Within DFT-r2SCAN, CoMnN2 (R3m) is found to have a mean atomic volume of 10 Å^3/atom.
Within DFT-r2SCAN, alpha-chromium sesquioxide is found to have a mean atomic volume of 10 Å^3/atom. Measurements on Cr2O3 (R-3c) find a volume of 9.62 Å³/atom (diffraction).
Within r2SCAN+rVV10, rhombohedral Mg$_3$Al$_2$Se$_6$ (R3, rhombohedral) is found to have a mean atomic volume of 26 Å^3/atom.
monoclinic Co$_4$In$_{13}$ (C2/m, monoclinic) was studied in DFT-r2SCAN, where its mean atomic volume equals 21 Å^3/atom.
monoclinic Cs$_{16}$CaHg$_7$I$_8$Br$_{24}$ (Cm, monoclinic) was studied in HSEsol, where its mean atomic volume equals 43 Å^3/atom.
monoclinic TlIn$_5$S$_6$ (P2$_1$/m, monoclinic) was studied in DFT-r2SCAN, where its mean atomic volume equals 26 Å^3/atom.
Within r2SCAN+U, cubic Mg$_6$FeO$_8$ (Fm$\bar{3}$m, cubic) is found to have a mean atomic volume of 10 Å^3/atom.
Within DFT-r2SCAN, Ba2CaPt4Bi4 (Immm) is found to have a mean atomic volume of 28 Å^3/atom.
Within r2SCAN+rVV10, tetragonal Rb$_2$MgBr$_4$ (I4/mmm, tetragonal) is found to have a mean atomic volume of 33 Å^3/atom.
Fe4Co (I4/m) was studied in DFT-r2SCAN, where its mean atomic volume equals 12 Å^3/atom.
Within DFT-HSE06, monoclinic GeMo$_2$O$_8$ (P2/c, monoclinic) is found to have a mean atomic volume of 11 Å^3/atom.
Within DFT-r2SCAN, orthorhombic Ca$_3$Pd$_2$AsP$_2$ (Cmcm, orthorhombic) is found to have a mean atomic volume of 21 Å^3/atom.
Within DFT-r2SCAN, orthorhombic Pt$_{15}$WSe$_{16}$ (Fmm2, orthorhombic) is found to have a mean atomic volume of 22 Å^3/atom.
monoclinic Co$_5$Pt$_7$ (Cm, monoclinic) was studied in DFT-r2SCAN, where its mean atomic volume equals 14 Å^3/atom.
Within r2SCAN+rVV10, La4Bi3Br (I4/mmm) is found to have a mean atomic volume of 35 Å^3/atom.
Within DFT (LDA), Chevrel-phase NaMo$_6$Se$_8$ is found to have a mean atomic volume of 20 Å^3/atom. In the lab, it shows a volume of 20.66 Å³/atom (300 K, diffraction).
monoclinic Cu$_{16}$In$_7$VO$_{32}$ (C2, monoclinic) was studied in DFT-r2SCAN, where its mean atomic volume equals 10 Å^3/atom.
Within DFT-r2SCAN, monoclinic ZrWAl$_6$ (C2/m, monoclinic) is found to have a mean atomic volume of 16 Å^3/atom.
tetragonal Tl$_2$ZnSiTe$_4$ (I$\bar{4}$2m, tetragonal) was studied in DFT-r2SCAN, where its mean atomic volume equals 31 Å^3/atom.
Within DFT-r2SCAN, orthorhombic TiTaN (Cmmm, orthorhombic) is found to have a mean atomic volume of 13 Å^3/atom.
Within DFT-r2SCAN, rhombohedral ordered In$_{0.5}$Al$_{0.5}$O (R$\bar{3}$m, rhombohedral) is found to have a mean atomic volume of 12 Å^3/atom.
Within r2SCAN+rVV10, tetragonal Ag$_2$WSe$_4$ (I$\bar{4}$2m, tetragonal) is found to have a mean atomic volume of 27 Å^3/atom.
ScTi2N2 (C2/m) was studied in DFT-r2SCAN, where its mean atomic volume equals 12 Å^3/atom.
Ca3Au2Bi2 (Immm) was studied in r2SCAN+rVV10, where its mean atomic volume equals 28 Å^3/atom.